trigonal BrSi2Y3 (space group P-3m1), on the lattice of Y3Si2I | PBEsol | density of states within about 0.2 eV of the Fermi energy: 0.329 states/eV per atom
CrNiSe2 (space group P-3m1), +1.6% uniaxial strain along [1-100] | PBEsol | volume per atom: 15.6 Å3/atom
AlH3 (space group R-3c), at 4.5 GPa | PBE | volume per atom: 7.6 Å3/atom; vs measured: AlH3 (Pnnm) at ambient pressure: volume = 9.52 Å³/atom (293 K, diffraction)
tetragonal BaHf2O6Pb (space group P4/mmm) | PBEsol | volume per atom: 14.2 Å3/atom
CaSrO2 (space group P4/mmm) | PBE | volume per atom: 18.3 Å3/atom
cubic BiGaMo6 (space group Pm-3) | r2SCAN | density of states within about 0.2 eV of the Fermi energy: 0.516 states/eV per atom
L10 PdZn | PBE | second-order elastic constant C13: 125.9 GPa | second-order elastic constant C33: 160.9 GPa | second-order elastic constant C44: 76.24 GPa | unscreened plasma energy averaged over polarisation directions: 7.066 eV | ω_p (basal plane): 6.046 eV | intraband plasma frequency ω_p (E ∥ c): 8.756 eV
monoclinic Bi2GeSnTe5 (space group Cm), +2.4% uniaxial strain along [100] | PBEsol | maximum distance from Ge to its first-shell neighbors: 3.187 Å | mean transverse normal strain: -0.530 %
chalcopyrite magnesium silicon nitride (space group I-42d), +1% uniaxial strain along [001] | MACE-MPA-0+D3(BJ) (machine-learned potential) | volume per atom: 10.6 Å3/atom
monoclinic B8CrNi (space group C2/m) | PET-OMat-S (machine-learned potential) | K_0: 240 GPa
trigonal HfN2W (space group P3m1) | SevenNet-0 (machine-learned potential) | minimum optical phonon frequency ω_min at the Γ point (imaginary modes negative): 29.87 1/cm
Ru2ClBr5 (space group Amm2), -1% uniaxial strain along [100] | PBE+D3(BJ) | unit-cell edge length a: 5.736 Å | unit-cell parameter b: 11.12 Å | unit cell dimension c: 6.335 Å | ρ_calc: 5.236 g/cc | mean nearest-neighbour distance: 2.447 Å | shortest bond length from Br to its first coordination sphere: 2.485 Å
hexagonal MnPd (space group P6_3/mmc) | MACE-MPA-0 (machine-learned potential) (remark: not the ground state) | volume per atom: 15.4 Å3/atom; vs measured: MnPd (P4/mmm): volume = 14.84 Å³/atom (diffraction)
monoclinic Pt2SeTe3 (space group C2/m) | r2SCAN | density of states within about 0.4 eV of the Fermi energy: 0.298 states/eV per atom
trigonal MoS3TeW (space group P3m1), +0.75% shear strain between [1-100] and [0001] | PBE+D3(BJ) | mean nearest-neighbour distance: 2.461 Å | shortest bond length from Mo to its first coordination sphere: 2.396 Å | maximum distance from Mo to its first-shell neighbors: 2.702 Å
tetragonal hafnium(IV) oxide (space group P4_2/nmc) | PBEsol | unit-cell edge length a: 3.567 Å | unit cell dimension c: 5.166 Å | ρ_calc: 10.63 g/cc | mean nearest-neighbour distance: 2.061 Å; vs measured: HfO2 (tetragonal, P42/nmc): density = 10.01 g/cm³ (theoretical density)
cubic perovskite barium ruthenium trioxide (space group Pm-3m), +2% uniaxial strain along [111] | PBE | spin polarisation in the vicinity of the Fermi level: -1.25 %
trigonal AlAsGa2P2 (space group P3m1), -3.6% biaxial strain in the (0001) plane | PBE | m_e*: 0.34 m_0
cubic Pt3Sn (space group Pm-3m), on the lattice of Ti3Sn | PBE | density of states within about 0.2 eV of the Fermi energy: 0.308 states/eV per atom | average Fermi velocity: 2.769 10⁵ m/s | G_VRH: 38.52 GPa | Hill Young's modulus E_H: 105.0 GPa | second-order elastic constant C11: 172.7 GPa | second-order elastic constant C12: 105.1 GPa
trigonal MoS2Se2Ti (space group P3m1) | GFN1-xTB (tight binding) (remark: doubtful: it relaxed to a cell whose proportions differ from the given one's by over 8%) | volume per atom: 18.6 Å3/atom
orthorhombic CoFeNi (space group Imm2), -2% uniaxial strain along [100] | MEAM (force field) | strain-induced change in total energy: 2.971 meV/atom | uniaxial stress (tension positive): -4.333 GPa
monoclinic MoS8Ta2W (space group Cm), +1.6% biaxial strain in the (001) plane | r2SCAN+D3(BJ) | volume per atom: 19.1 Å3/atom
tetragonal O6Pb2SnTi (space group P4mm), -1.2% uniaxial strain along [110] | PET-MAD-S 1.6 (machine-learned potential) | strain-induced change in total energy: 1.176 meV/atom | uniaxial stress (tension positive): -2.342 GPa
Sc2InN3 (space group P-3m1), -2% biaxial strain in the (10-10) plane | r2SCAN (remark: without LO-TO splitting) | maximum zone-center phonon frequency (no LO-TO splitting): 671 1/cm